DFT results

FeThSi (I4₁md) / DFT (r2SCAN) / volume 20.3 Å³/atom
Ca₄Li (R-3m) / r2SCAN+rVV10 / volume 39.0 Å³/atom
CoMnO3 (R3c) / r2SCAN+U / volume 9.6 Å³/atom
MgLiNaO₂ (P3m1) / DFT (r2SCAN) / volume 10.8 Å³/atom
PdSeCl (C2/m) / r2SCAN+rVV10 / volume 22.2 Å³/atom
NbScRa₂O₆ (R-3m) / DFT (r2SCAN) / volume 14.6 Å³/atom
CrVF4 (P21/c) / r2SCAN+U / volume 11.7 Å³/atom
HgK₂O₂ (I4/mmm) / hybrid DFT (HSE06) / volume 21.8 Å³/atom; vs lab value: volume 21.42 Å³/atom (diffraction)
CrBF₅ (C2/c) / r2SCAN+rVV10 / volume 12.7 Å³/atom
sodium acid fluoride (NaHF₂) (I4/m), no spin / DFT (PBE) / volume 18.2 Å³/atom; vs lab value: NaHF2 (R-3m): volume 11.98 Å³/atom (diffraction)
type-a potassium trifluorocuprate(II) / hybrid DFT (HSE06) / volume 13.8 Å³/atom; vs lab value: volume 13.48 Å³/atom (diffraction)
CoMn₃Ge₄ (R3) / DFT (r2SCAN) / volume 13.5 Å³/atom
ScPbO₂F (Cmcm) / r2SCAN+rVV10 / volume 13.8 Å³/atom
Ni₄RbO₈ (P2₁/m) / r2SCAN+rVV10 / volume 11.4 Å³/atom
RuFeSb (F-43m) / DFT (r2SCAN) / volume 18.1 Å³/atom
AgBaGe (R32) / DFT (r2SCAN) / volume 27.6 Å³/atom